When a neutral cadmium-site vacancy (site 2 of 5) in Cd₅Hg₂Se₇ [P1, no. 1] (simulation box of 28 atoms) is calculated with PBEsol, the computed largest energy gap near the Fermi level is 0.279 eV and the computed HOMO-LUMO gap is 0.000 eV.
When Ba₂ZnSi₂O₇ [C2/c, no. 15] is calculated with HSE06, the computed largest energy gap near the Fermi level is 5.889 eV and the computed HOMO-LUMO gap is 5.889 eV.
We ran r2SCAN on a neutral N vacancy (site 3 of 3) in B3N2P [C222] (24-atom cell) and found that its computed largest energy gap near the Fermi level is 0.345 eV and its computed HOMO-LUMO gap is 0.000 eV.
We ran r2SCAN on silicon-site bromine in Ca₃SiO [Imma, no. 74] (substituted fraction x = 1/6) and found that its computed largest energy gap near the Fermi level is 0.627 eV and its computed HOMO-LUMO gap is 0.000 eV. Experiment gives undoped Ca3SiO (Imma) a band gap of 0.87 eV (powder, diffuse reflectance).
When a neutral oxygen interstitial in scheelite-type BaWO₄ [I4₁/a, no. 88] (simulation box of 24 atoms) is calculated with HSE06, the computed largest energy gap near the Fermi level is 5.656 eV and the computed HOMO-LUMO gap is 5.656 eV.
We ran HSE06 on tin-site palladium in kesterite-type Cu₂ZnSnS₄ (substituted fraction x = 1/4) and found that its computed largest energy gap near the Fermi level is 0.672 eV and its computed HOMO-LUMO gap is 0.000 eV.
We ran HSE06 on a neutral Al vacancy (site 3 of 4) in Ga4Al4AsSb7 [P1] (32-atom cell) and found that its computed largest energy gap near the Fermi level is 0.569 eV and its computed HOMO-LUMO gap is 0.000 eV.
We ran HSE06 on a neutral manganese-site vacancy in Fr₂MnCl₄ [I4/mmm, no. 139] (simulation box of 28 atoms) and found that its computed largest energy gap near the Fermi level is 2.082 eV, its computed HOMO-LUMO gap is 1.565 eV, its net μ_spin per cell is 3 μB and its largest on-site spin moment is 4.598 μB.
We ran HSE06 on SnSi₂Ge₃ [Pmm2, no. 25] and found that its computed largest energy gap near the Fermi level is 0.493 eV and its computed HOMO-LUMO gap is 0.493 eV.
When N substituting for O (site 3 of 3) in Ca3ZnO4 [Pmn21] (1 in 16) is calculated with PBEsol+D3, the computed largest energy gap near the Fermi level is 1.726 eV and the computed HOMO-LUMO gap is 0.217 eV.
When tellurium-site antimony (7-fold site) in KNaPtTe₂ [Cmc2₁, no. 36] (substituted fraction x = 1/12) is calculated with r²SCAN0 (remark: doubtful), the computed largest energy gap near the Fermi level is 1.654 eV.
When a neutral magnesium-on-zinc antisite (site 4 of 5) in MgZn₅SSe₅ [Pm, no. 6] (simulation box of 24 atoms) is calculated with HSE06, the computed largest energy gap near the Fermi level is 2.655 eV and the computed HOMO-LUMO gap is 2.655 eV.
When K₂H₂FeOF₅ [C2/c, no. 15] is calculated with HSE06, the computed largest energy gap near the Fermi level is 4.936 eV, the computed HOMO-LUMO gap is 4.936 eV and the largest on-site spin moment is 4.334 μB.
When WMoS3Te [Pm] is calculated with HSE06+D3(BJ), the computed largest energy gap near the Fermi level is 1.095 eV and the computed HOMO-LUMO gap is 1.095 eV.
We ran r²SCAN+D4 on a neutral bromine-site vacancy (site 2 of 2) in CsCuBr₃ [I4/mmm, no. 139] (simulation box of 30 atoms) and found that its computed largest energy gap near the Fermi level is 2.608 eV and its computed HOMO-LUMO gap is 0.000 eV. In the lab, undoped CsCuBr3 (orthorhombic, face-sharing octahedral dimers, C2221) shows a band gap of 1.8 eV (powder, 300 K, diffuse reflectance UV-Vis).
When BaLaCuS2Se [Cmcm] is calculated with r2SCAN, the computed largest energy gap near the Fermi level is 1.551 eV and the computed HOMO-LUMO gap is 1.551 eV.
When a neutral Mg interstitial in Mg2Pb5Se7 [P-1] (28-atom cell) is calculated with TASK, the computed largest energy gap near the Fermi level is 0.531 eV and the computed HOMO-LUMO gap is 0.235 eV.
We ran MN15 on SrAg₂SiSSe₃ [P1, no. 1] and found that its computed largest energy gap near the Fermi level is 2.593 eV and its computed HOMO-LUMO gap is 2.593 eV.
We ran PBEsol on a neutral zinc-site vacancy (site 1 of 2) in MgSnZn₂O₄ [Cm, no. 8] (simulation box of 32 atoms) and found that its computed largest energy gap near the Fermi level is 0.602 eV and its computed HOMO-LUMO gap is 0.602 eV.
When zinc-site gallium in La₂ZnCrO₆ [R-3, no. 148] (substituted fraction x = 1/4) is calculated with HSE06 (remark: doubtful), the computed largest energy gap near the Fermi level is 1.546 eV.
We ran DD-r²SCANH on LiLuC₂O₆ [R-3, no. 148] and found that its computed largest energy gap near the Fermi level is 8.776 eV and its computed HOMO-LUMO gap is 8.776 eV.
When a neutral indium-site vacancy (site 1 of 4) in ordered InTe₀.₂₅S₀.₇₅ [Pm, no. 6] (simulation box of 32 atoms) is calculated with LDA, the computed largest energy gap near the Fermi level is 0.616 eV and the computed HOMO-LUMO gap is 0.000 eV.
We ran r2SCAN on selenium-site tellurium in CdI2-type SnSe₂ (substituted fraction x = 1/18) and found that its computed largest energy gap near the Fermi level is 0.789 eV and its computed HOMO-LUMO gap is 0.789 eV. When undoped SnSe2 (P-3m1) is measured, the band gap is 1.05 eV (approximate value).
We ran DD-RSH-CAM on a neutral oxygen-site vacancy in Ca₆Sn₂O [Fm-3m, no. 225] (simulation box of 36 atoms) and found that its computed largest energy gap near the Fermi level is 0.495 eV and its computed HOMO-LUMO gap is 0.495 eV.